Simulation summary

Within PET-OMAD-S (machine-learned potential), Ga7N3SbAs3 (space group R3) is found to have a volume of 17.5 Å³ per atom. Within SevenNet-0 (machine-learned potential), AuInBi intermetallic (space group P6₃mc, hexagonal) (remark: doubtful: it relaxed to a cell whose proportions differ from the given one's by over 8%) is found to have a volume of 27.4 Å³ per atom. Within r²SCAN, Ga4NP2Sb (space group Fmm2) is found to have a volume of 19.2 Å³ per atom. Sc₂SiS (space group R3̄m, rhombohedral) was studied in PBEsol, where its volume equals 18.3 Å³ per atom. Ca₂Ru₄B₂SnSi₃ (space group I4mm, tetragonal) was studied in r²SCAN, where its volume equals 15.8 Å³ per atom. Ti₃Fe intermetallic (space group Pm3̄n, cubic) was studied in HISS, where its volume equals 14.5 Å³ per atom. Nb₆PtAl intermetallic (space group Pm3̄, cubic) was studied in PBEsol, where its volume equals 16.9 Å³ per atom. SrPb₂Te₃ (strontium lead telluride) (space group P3̄m1, trigonal) was studied in PBEsol, where its volume equals 34.5 Å³ per atom. Within r2SCAN+D4, Cd₂ZnS₃ (cadmium zinc sulfide) (space group Pmn2₁, orthorhombic) is found to have a volume of 23.0 Å³ per atom. Mo₂STe₃ (space group Pm, monoclinic) was studied in r2SCAN+rVV10, where its volume equals 24.3 Å³ per atom. In2GaAlN2P2 (space group P1) was studied in MACE-MPA-0 (machine-learned potential), where its volume equals 17.7 Å³ per atom. Within HSE06, iron monophosphide (space group C2/m, monoclinic) is found to have a volume of 11.0 Å³ per atom. In experiments on FeP (Pna21), the volume is 11.65 Å³/atom (diffraction).